Computed values

| Compound | Space group | Case | Functional | Remark | Result | measured |
|---|---|---|---|---|---|---|
| Ti2W2CN | I-4m2, tetragonal | - | GGA-PBEsol | - | atomic volume 12.3 Å³ per atom | - |
| Ir2RhPt | I-4m2 | - | GGA-PBEsol | - | single-crystal elastic constant C13 241.6 GPa; single-crystal elastic constant C33 541.2 GPa; single-crystal elastic constant C44 224.7 GPa; polarization-averaged intraband plasma energy 7.470 eV; ω_p (basal plane) 8.076 eV; unscreened plasma frequency along c 6.082 eV | - |
| Pb4CdSTe4 | R-3m, rhombohedral | +0.8% (0001) biaxial strain | r2SCAN meta-GGA | without LO-TO splitting | highest optical phonon frequency at Γ 186 cm⁻¹ | - |
| CdBiS2Br | C2/m | - | r2SCAN+D4 | - | low-frequency dielectric constant 30.6 | - |
| rubidium hexachlorostannate | R-3, rhombohedral | - | GGA-PBEsol | - | computed smallest valence-to-conduction band gap at the same k-point 2.443 eV | Rb2SnCl6 (Fm-3m): optical gap = 4.42 eV (powder, diffuse reflectance) |
| Al3BN2P2 | P-4m2, tetragonal | - | GGA-PBEsol | - | elastic-constant Debye temperature T_D 776.6 K | - |
| RbLi2PBr6 | R-3, rhombohedral | - | r2SCAN meta-GGA | without LO-TO splitting | highest optical phonon frequency at Γ 340 cm⁻¹ | - |
| IrRuO4 | Cmmm, orthorhombic | superlattice period 1 + 1 | DFT-LDA | - | atomic volume 10.2 Å³ per atom | - |
| TiPt2O6 | P-31m, trigonal | - | PET-OMat-S (machine-learned potential) | - | G_H 98.95 GPa; polycrystalline Young's modulus (Hill) 254.9 GPa; single-crystal elastic constant C11 378.4 GPa; single-crystal elastic constant C12 167.2 GPa; single-crystal elastic constant C13 154.2 GPa; single-crystal elastic constant C33 202.6 GPa | - |
| LiSnP | P63mc, hexagonal | cell parameters taken from LiZnP | r2SCAN meta-GGA | - | mean nearest-neighbor separation 2.401 angstrom; average distance from the Sn site to its 10 nearest neighbors 2.668 angstrom | - |
| CsLaSe2O8 | P-3m1, trigonal | - | MACE-MPA-0 (machine-learned potential) | - | G_H 9.90 GPa; polycrystalline Young's modulus (Hill) 26.24 GPa; single-crystal elastic constant C11 47.48 GPa; single-crystal elastic constant C12 26.44 GPa; single-crystal elastic constant C13 14.21 GPa; single-crystal elastic constant C33 31.10 GPa | - |
| CoPt8 | I4/mmm | - | HSE03 | - | magnetization M 0.52 μ_B/atom | - |